DFT results

Compound & Space group & Case & Functional & Remark & Result & experiment \\
\hline
SnGe$_3$Te$_4$ & C2/m & - & PBE0 & doubtful: the k-points may have missed a band edge, or a crossing of bands & calculated smallest direct gap 0.514 eV & - \\
Sn$_3$SrO$_4$ & - & 2D sheet & GGA-PBEsol & - & heat of formation -1.6 eV/atom & - \\
InAuSi & I4mm & - & GGA-PBE & - & calculated energy band gap 0.0 eV & - \\
W$_4$Se$_5$Te$_3$ & P3m1 & [1$\bar{1}$00] axis strained uniaxially by -1.5% & PET-OMat-S+D3(BJ) (machine-learned potential) & - & atomic volume 21 A^3/atom & - \\
pyrochlore Hf$_2$Y$_2$O$_7$ & - & [110] axis strained uniaxially by -0.5% & GGA-PBE & - & strain energy per atom 0.285 meV atom⁻¹; σ (uniaxial, tension positive) -1.200 GPa & - \\
CrTaN$_2$ & P$\bar{3}$m1 & - & r2SCAN meta-GGA & - & magnetic moment per atom 0.7 μB/atom & - \\
ScIn2BN4 & C2/m & - & DFT-LDA & doubtful: it includes the strain energy of another functional's geometry & heat of formation -0.2 eV/atom & - \\
TiOCl & - & 2D sheet, biaxial in-plane strain ε = +2.4% & MACE-MPA-0 (machine-learned potential) & - & strain energy per atom 9.663 meV atom⁻¹; mean in-plane 2D stress (positive = tensile) 2.870 N/m & - \\
Ge$_2$Sb$_2$O$_5$ & P$\bar{3}$m1 & - & GGA-PBEsol & doubtful: it includes the strain energy of another functional's geometry & heat of formation -0.8 eV/atom & - \\
Nb$_4$TiHf$_2$N$_7$ & Imm2 & - & GGA-PBEsol & - & atomic volume 11 A^3/atom & - \\
WNb$_3$O$_8$ & P2/m & pressure: 20 GPa & GGA-PBE & - & distance from oxygen to the furthest atom in its first coordination sphere 2.052 Å; volume strain ε$_V$ -8.749 % & - \\
Co$_3$Pd & Cmmm & - & WC & doubtful: the average over energy may be far from the value at the Fermi level itself, and can even change the other way & DOS within ~0.2 eV of E$_F$ 1.237 states/eV per atom & - \\
HfTiS$_2$Se$_2$ & P3m1 & - & PET-OMat-S+D3(BJ) (machine-learned potential) & - & atomic volume 21 A^3/atom & - \\
AlPO$_4$ & P2$_1$ & - & GGA-PBE & - & heat of formation -2.7 eV/atom & AlPO4 (P3221): formation enthalpy = -1734 kJ/mol, or -2.995 eV/atom (298.15 K, HF solution calorimetry of Juza et al.) \\
BN & - & 2D sheet & HSE06 hybrid DFT & - & electron affinity 1.0 eV & - \\
PtTiSe$_4$ & P2/m & - & rev-vdW-DF2 & - & heat of formation -0.7 eV/atom & - \\
alpha-SnCN2H5I3 & Amm2 & +3% uniaxial strain along [010] & SevenNet-l3i5 (machine-learned potential) & - & atomic volume 22 A^3/atom & unstrained SnCN2H5I3 (Amm2): volume = 21.13 Å³/atom (340 K, diffraction) \\
In$_5$PAs$_4$ & Cm & -4.5% (001) biaxial strain & r2SCAN meta-GGA & - & atomic volume 27 A^3/atom & - \\
Sr2BiTaO6 & Pmm2 & at 4 GPa & DFT-LDA & doubtful & directionally averaged hole effective mass (harmonic mean) 1.121 m₀ & - \\
LiHAs$_2$O$_6$ & R32 & - & PBE+D3(BJ) & doubtful & average distance from the As site to its 3 nearest neighbors 1.824 Å & - \\
Sc$_2$SeTe$_2$ & - & 2D sheet & GGA-PBEsol & - & calculated smallest direct gap 1.050 eV & - \\
Ni$_2$CdBr$_6$ & - & 2D sheet, in-plane uniaxial ε = +1%, ⊥ shortest lattice translation & DFT-LDA & - & electron affinity 5.4 eV & - \\
VScBr$_6$ & P$\bar{3}$1m & constrained to the ScVCl$_6$ lattice & HSE06 hybrid DFT & - & calculated energy band gap 0.0 eV & - \\
NiCoRuSi$_6$ & P3m1 & +3% (0001) biaxial strain & PW91 & - & calculated energy band gap 0.0 eV & - \\
NiCoFe$_2$ & Cmmm & - & GGA-PBEsol & - & calculated energy band gap 0.0 eV & - \\
Hf4TiN5 & I4/mmm & +0.5% biaxial strain in the (001) plane & DFT-LDA & - & atomic volume 11 A^3/atom & - \\
MoW$_2$N$_3$ & Imm2 & Imm2 chemical order, 50% hetero-pairs & GGA-PBEsol & - & DOS within ~0.4 eV of E$_F$ 0.519 states/eV per atom & - \\
TiZrO$_4$ & Cm & +2.4% biaxial strain in (010), no Poisson relaxation & GGA-PBEsol & - & calculated energy band gap 2.9 eV & unstrained TiZrO4 (alloy, Pbcn): band gap = 3.65 eV (diffuse reflectance at room temperature) \\
AlMn & P4/mmm & - & DFT-LDA & - & atomic volume 12 A^3/atom & - \\
CuCrS2 & R3m & - & PW91 & - & maximum local spin moment 2.900 μ_B & ordered moment = 2.37 μB (for Cr, by neutron diffraction) \\
B2 AlIr & - & - & SevenNet-0 (machine-learned potential) & - & atomic volume 14 A^3/atom & - \\
ZrSnH4 & R-3m & - & MACE-MPA-0 (machine-learned potential) & without LO-TO splitting & highest Γ-point phonon frequency 1334 cm^-1 & - \\